Computed values

chalcopyrite MgSiP2 (I-42d) by HSEsol -> formation energy -0.49 eV/atom
niobium molybdenum oxide (NbMoO4) (Cmmm) by r2SCAN meta-GGA -> formation energy -2.42 eV/atom
cubic Na3SbSe4 (I-43m) by r2SCAN+rVV10 -> formation energy -0.88 eV/atom
La2MnO2Se2 (Cmc21) by r2SCAN meta-GGA -> formation energy -2.70 eV/atom
CdAl4Sb4S (Cm) by HSE06 hybrid DFT -> formation energy -0.40 eV/atom
YVO2(SeO3)2 (P21/c) by r2SCAN meta-GGA -> formation energy -2.00 eV/atom
Al4GeO8 (C2/m) by HSE06 hybrid DFT -> formation energy -2.81 eV/atom
gray As (R-3m) by rev-vdW-DF2 -> formation energy 0.00 eV/atom; vs observed: As (yellow): formation enthalpy = 0.155 eV/atom (298 K, relative to grey As)
CsCl-type LaZn by r2SCAN+rVV10 -> formation energy -0.32 eV/atom; vs observed: formation enthalpy = -60 kJ/mol (give or take 0.053, at 298 K, by solution calorimetry in tin)
neodymium copper germanide (NdCu2Ge2) (I4/mmm) by r2SCAN meta-GGA -> formation energy -0.59 eV/atom
rubidium mercury tin sulfide (Rb2Hg3Sn2S8) (P21/c) by r2SCAN+rVV10 -> formation energy -0.65 eV/atom
vysotskite (PdS) by r2SCAN meta-GGA -> formation energy -0.47 eV/atom; vs observed: formation enthalpy = -0.389 eV/atom
Ga3AlN4 (Pm) by r2SCAN meta-GGA -> formation energy -0.88 eV/atom
niobium indium carbide (Nb4InC2) (Cmcm) by r2SCAN meta-GGA -> formation energy -0.40 eV/atom
BaNiAl4 (Pmma) by r2SCAN meta-GGA -> formation energy -0.41 eV/atom
Na2MgSn2S6 (C2/m) by r2SCAN+rVV10 -> formation energy -1.04 eV/atom